Computed values

At the MACE-MPA-0+D3(BJ) (machine-learned potential) level, Al$_2$NP [P3m1, no. 156] shows a formation energy from the elements of -0.83 eV per atom.
At the DFT (PBEsol) level, a Hf atom occupying a Ta lattice site (HfTa) in Ta$_2$Si [I4/mcm, no. 140] (25% Hf doping) shows a density of states within about 0.4 eV of the Fermi energy of 0.562 states/eV per atom.
At the SevenNet-l3i5 (machine-learned potential) level, a C atom occupying a N lattice site (CN) (site 3 of 4) in GeSi$_2$N$_4$ [P2$_1$/m, no. 11] (1 out of 16) shows a substitutional energy of 3.08 eV.
According to DFT (LDA), a two-dimensional crystal of SnGeS$_4$ [I4$_1$/a, no. 88] (2 ML) has an E$_{vac}$ − E$_{CBM}$ of 4.83 eV.
At the WC level, Mg2CuAg3 [R-3m] shows a density of states within about 0.4 eV of the Fermi energy of 0.385 states/eV per atom.
According to PBE+D3(BJ), a two-dimensional crystal of Fe$_3$SSe$_2$ [P3m1, no. 156] (thickness 1 layer) has a largest atomic spin magnetic moment of 2.525 μ_B.
At the hybrid DFT (HSE06) level, a sheet of Bi4SeTe5 [P2/m] (2 layers) shows a theoretical band gap of 0.83 eV.
At the DFT (PBEsol) level, a neutral In-on-Ga antisite (next to 3 As and 1 Sb) in In3Ga3As4Sb2 [P1] (24-atom cell, from the pure elements) shows a formation energy of 0.11 eV.
At the DFT (PBEsol) level, a neutral Al vacancy (VAl) (next to 8 Al, 1 Nb and 3 Ti) in TiNbAl$_6$ [C2/m, no. 12] (supercell of 24 atoms) shows a mean outward NN displacement Δr around the defect of -0.038 Å and a maximum host-atom displacement Δr$_{max}$ of 0.130 Å.
At the DFT (PBEsol) level, the (11$\bar{2}$0) facet of RuRh [R$\bar{3}$m, no. 166] (film thickness 6.7 Å) shows an electron work function of 4.48 eV.
At the DFT (PBEsol) level, Pt substituting for Pd in C15 Laves phase BaPd2 [Fd-3m] (1 in 16) shows a substitutional energy of -0.28 eV.
According to DFT (PBEsol), the (001) facet of ZnTi$_4$As$_4$Se [I4/mmm, no. 139] (film thickness 5.1 Å) has a specific surface energy of 0.71 J/m².
According to MACE-MPA-0 (machine-learned potential), a neutral O interstitial defect (O$_{\mathrm{i}}$) in Re$_2$C [P6$_3$/mmc, no. 194] (24-atom supercell, C-rich conditions) has a formation energy of 2.55 eV.
At the PBE0@PBE level, a two-dimensional crystal of Bi$_2$Te$_3$ [R$\bar{3}$m, no. 166] (2 ML) shows an E$_{vac}$ − E$_{VBM}$ of 5.35 eV. When Bi2Te3 (R-3m) is measured, the ionisation energy is 5.3 eV (photoemission threshold).
According to SevenNet-l3i5 (machine-learned potential), a Ge atom occupying a Ti lattice site (GeTi) in TiO$_2$ [Fd$\bar{3}$m, no. 227] (1 out of 8) has a substitutional energy of 4.14 eV.
At the DFT (PBEsol) level, a Li atom occupying a Mg lattice site (LiMg) (site 4 of 4) in MgS [P6$_3$mc, no. 186] (1 out of 24) (remark: doubtful: the moment doesn't fit the electron count, so bands are partly filled on this k-mesh) shows a total spin magnetic moment of the cell of 0.742 μ_B and a largest atomic spin magnetic moment of 0.104 μ_B.
At the MACE-MPA-0 (machine-learned potential) level, the (11$\bar{2}$0) facet of wurtzite InAs [P6$_3$mc, no. 186] (film thickness 12.9 Å) shows a specific surface energy of 0.43 J/m². Experimentally, InAs (F-43m) has a surface energy of 0.43 J/m² (single crystal, (110) face, indentation).
At the HSE06@PBE level, the (10$\bar{1}$0) facet of 2H-GaAs (film thickness 3.4 Å) shows an E$_{vac}$ − E$_{VBM}$ of 5.66 eV. Experimentally, GaAs (F-43m) has an ionisation energy of 5.56 eV.
According to PBE0@PBE, Li$_2$ZrTeO$_6$ [R3, no. 146] has a theoretical width of the largest electronic gap close to E$_F$ of 5.335 eV and a theoretical occupied-unoccupied gap of 5.335 eV. In the lab, it shows a band gap of 4.08 eV.
At the DFT (PBE) level, Si$_5$Ge$_3$ [P$\bar{4}$3m, no. 215] (remark: doubtful) shows a mixing energy relative to Ge and Si in the Fd$\bar{3}$m structure of 20.05 meV atom⁻¹.
At the DFT (PBEsol) level, neutral antisite Sn on the Pb sublattice (SnPb) in SnPbSSe [R3m, no. 160] (supercell of 28 atoms) shows a mean outward NN displacement Δr around the defect of -0.051 Å and a maximum host-atom displacement Δr$_{max}$ of 0.065 Å.
According to PW91, a (010)-oriented film of WMoSi$_4$ (film thickness ca. 8 Å, Miller indices {001} in the underlying tetragonal lattice, As substitution at the outermost Si positions) has a theoretical band gap of 0.00 eV.
At the DFT (PBE) level, the (100) facet of eta2-AlCu (film thickness 18.9 Å) shows an electron work function of 3.95 eV.
At the DFT (PBE) level, the (11-20) surface of Ag2GaSn [P-6m2] (9.7 Å film) (remark: doubtful) shows a density of states within about 0.2 eV of the Fermi energy of 0.362 states/eV per atom.
At the DFT (r2SCAN) level, antifluorite K2O [Fm-3m] shows a mean atomic volume of 21.5 Å³/atom. As measured, it has a volume of 22.22 Å³/atom (diffraction).
At the HSE06@PBE level, a two-dimensional crystal of Ta$_2$Mo$_2$O$_{11}$ [R$\bar{3}$m, no. 166] (2 ML) shows a theoretical band gap of 4.41 eV.
According to DFT (PBE), the (10$\bar{1}$0) facet of AlN (film thickness 10.8 Å) has an E$_{vac}$ − E$_{CBM}$ of 2.98 eV. When AlN (P63mc) is measured, the electron affinity is 1.9 eV.
According to MACE-MPA-0+D3(BJ) (machine-learned potential), SiGe$_3$C$_4$ [P$\bar{4}$3m, no. 215] has a mean atomic volume of 11.7 Å³/atom.
According to DFT (PBE), the (001) facet of PtSnSe [P2$_1$3, no. 198] (film thickness 12.7 Å) has a mean distance to the closest neighbouring atom of 2.547 Å, a film thickness t from the outermost nuclear positions of 11.08 Å and a minimum interatomic distance of 2.436 Å.
At the PBE+D3(BJ) level, a Bi atom occupying a Si lattice site (BiSi) in SrSi$_2$ [P4$_3$32, no. 212] (1 out of 16) (remark: doubtful: it includes the strain energy of another functional's geometry) shows a substitutional energy of 0.96 eV.
According to DFT (r2SCAN), Sn substituting for Sb in Al4SbAs3 [P-43m] (1 in 4) has a cell length a of 5.809 Å, an avg. dopant–NN distance (4 neighbors) of 2.593 Å and a volume change per atom of 0.209 %.
According to r²SCAN+rVV10, a two-dimensional crystal of Ga$_2$SeS [P6$_3$mc, no. 186] (2 ML) (remark: doubtful) has an E$_{vac}$ − E$_{CBM}$ of 3.62 eV.